Q: What does PBEsol give for Zr$_2$CoN$_2$ (zirconium cobalt nitride) in I4/mmm?
A: The volume is 11.7 A^3/atom.

Q: What does PBEsol give for Al$_3$Cu$_2$CoTiScLi in Pm?
A: The volume is 14.3 A^3/atom.

Task: estimate the HSE06 result for MoRuIrO6 in P3m1 (-3.6% biaxial strain in the (0001) plane, other dimensions held).
Answer: average DOS within approximately ±0.2 eV of the Fermi level 0.184 states/eV per atom, spin polarization around the Fermi energy 2.82 % and maximum site-projected spin moment 1.738 μB

Task: estimate the r2SCAN result for Hf3NbRu3Co in Amm2.
Answer: average DOS within approximately ±0.2 eV of the Fermi level 0.351 states/eV per atom, spin polarization around the Fermi energy 33.96 % and maximum site-projected spin moment 1.630 μB

Q: What does r2SCAN+rVV10 give for ordered Sn$_{0.5}$Ge$_{0.5}$Se in Pmn2$_1$?
A: The cell parameter a is 3.964 Å, the lattice parameter b is 11.23 Å, the c is 4.574 Å, the volumetric mass density is 5.698 g/cm3, the average nearest-neighbor distance ⟨d$_{NN}$⟩ is 2.652 Å and the d$_{min}$(Sn–first shell) is 2.750 Å.

In experiments on C26H16 (P-1) at ambient pressure, the volume is 9.36 Å³/atom (123 K, diffraction).
Q: What does r2SCAN+D3(BJ) give for C$_{26}$H$_{16}$ in P$\bar{1}$ (pressurized to 1.5 GPa)?
A: The volume is 8.1 A^3/atom.

Task: estimate the r2SCAN result for the Mn-Co compound MnCo$_{15}$ in Pm$\bar{3}$m.
Answer: volumetric mass density 8.780 g/cm3, average nearest-neighbor distance ⟨d$_{NN}$⟩ 2.422 Å, cell parameter a 5.621 Å and avg. NN distance at the Co site (8 neighbors) 2.432 Å

Task: estimate the r2SCAN result for the Ti-Au-Sn compound TiAu$_6$Sn in C2/m (+1.5% (001) biaxial strain).
Answer: volume 18.1 A^3/atom

Q: What does HSE06 give for ReWTe$_4$ (rhenium tungsten telluride) in P$\bar{3}$m1 (remark: doubtful: it includes the strain energy of another functional's geometry)?
A: The formation energy from the elements is 0.01 eV per atom.

Q: What does GAM give for the Nb-Ti-Mo compound NbTi$_4$Mo$_5$ in P4/mmm?
A: The average DOS within approximately ±0.2 eV of the Fermi level is 1.632 states/eV per atom.

Task: estimate the HSE06 result for Ru$_2$NiPtSi$_2$ (ruthenium nickel platinum silicide) in P4/mmm.
Answer: formation energy from the elements -0.41 eV per atom

Task: estimate the rVV10 result for antimony triiodide (SbI$_3$) in C2/m.
Answer: incompressibility 15 GPa

Q: What does PBEsol give for the Co-Ag-Ni compound Co$_2$AgNi in P4/mmm?
A: The average DOS within approximately ±0.2 eV of the Fermi level is 1.389 states/eV per atom, the spin polarization around the Fermi energy is -78.58 %, the G$_H$ is 81.24 GPa, the E$_{Hill}$ is 213.3 GPa, the elastic constant C$_{11}$ is 255.8 GPa and the elastic constant C$_{12}$ is 177.6 GPa.

Q: What does PBEsol give for Cd$_5$OTe$_4$ in I$\bar{4}$m2 (pressurized to 2 GPa)?
A: The volume is 28.2 A^3/atom.

Q: What does PET-OMat-S (machine-learned potential) give for Be$_4$Cd$_2$Se$_3$Te$_3$ in P3m1?
A: The volume is 23.9 A^3/atom.

Task: estimate the LDA result for the Fe-Al-Sn compound FeAlSn in I4mm.
Answer: average DOS within approximately ±0.2 eV of the Fermi level 0.312 states/eV per atom, average band velocity magnitude at E$_F$ 4.189 10⁵ m/s, spin polarization around the Fermi energy 23.28 % and maximum site-projected spin moment 1.088 μB

Q: What does rSCAN give for La$_3$CuN$_3$ (lanthanum copper nitride) in P4/mmm?
A: The average DOS within approximately ±0.2 eV of the Fermi level is 0.209 states/eV per atom.

Task: estimate the revTPSS result for Y$_2$SO$_6$ in I$\bar{4}$2m.
Answer: volume 12.8 A^3/atom

Q: What does PBEsol+SOC give for CdCuMg$_2$O$_4$ (cadmium copper magnesium oxide) in Pmm2?
A: The average DOS within approximately ±0.2 eV of the Fermi level is 0.207 states/eV per atom, the maximum site-projected spin moment is 0.369 μB and the largest absolute orbital contribution to an atom's magnetic moment is 0.062 μB.

Task: estimate the MS-B86bl result for LaLi2Au3 in P4/mmm.
Answer: average DOS within approximately ±0.2 eV of the Fermi level 0.524 states/eV per atom

Task: estimate the r2SCAN result for ZrMoSi (zirconium molybdenum silicide) in I4/mmm.
Answer: calculated energy band gap 0.00 eV

Task: estimate the PBEsol+DMFT result for CrMn$_3$S$_6$ (chromium manganese sulfide) in R$\bar{3}$.
Answer: largest long-lived d-shell local moment in the paramagnetic state 2.612 μB and largest instantaneous d-shell moment m$_{inst}$ 2.988 μB

Task: estimate the HSE06 result for PtCuF$_4$ (platinum copper fluoride) in C2/m (in the PtAgF$_4$ lattice) (remark: doubtful).
Answer: calculated energy band gap 0.80 eV

Measurements on C14H9I (Pnma) at ambient pressure find a volume of 11.48 Å³/atom (293 K, diffraction).
Task: estimate the r2SCAN+D4+SOC result for C14H9I in Pnma (at 1.5 GPa).
Answer: volume 10.2 A^3/atom

Task: estimate the LDA result for HgInAs (mercury indium arsenide) in C2/m (+2.4% axial strain in the [001] direction).
Answer: average DOS within approximately ±0.2 eV of the Fermi level 0.342 states/eV per atom

Q: What does r2SCAN+SOC give for the Fe-Mn-Ni compound FeMn$_2$Ni in P2/m?
A: The magnetization M is 2.12 μ_B/atom.

Q: What does PET-OMat-S (machine-learned potential) give for La8Cu2Ag in C2/m (-0.8% biaxial strain in the (010) plane)?
A: The volume is 30.6 A^3/atom.

Q: What does PBEsol give for covellite copper(II) sulfide in P6$_3$/mmc?
A: The average DOS within approximately ±0.4 eV of the Fermi level is 0.318 states/eV per atom.

Task: estimate the SevenNet-l3i5 (machine-learned potential) result for cadmium tin arsenide (CdSnAs$_2$) in Pmm2.
Answer: energy relative to the ordered I$\bar{4}$2d structure 7.014 meV/atom

Q: What does PBEsol give for In$_5$BAs$_4$Sb$_2$ in P3m1 (remark: without LO-TO splitting)?
A: The highest optical phonon frequency at Γ is 589 cm-1.

Task: estimate the HSE06 result for Ba$_3$Nb$_2$O$_8$ (barium niobium oxide) in R$\bar{3}$m (in the Sr$_3$Nb$_2$O$_8$ lattice).
Answer: m$_e$* 0.44 m_e

Task: estimate the PBEsol+DMFT result for K2BaMnV2O8 in P-3m1 (-1% biaxial strain in the (11-20) plane).
Answer: largest long-lived d-shell local moment in the paramagnetic state 4.759 μB and largest instantaneous d-shell moment m$_{inst}$ 4.785 μB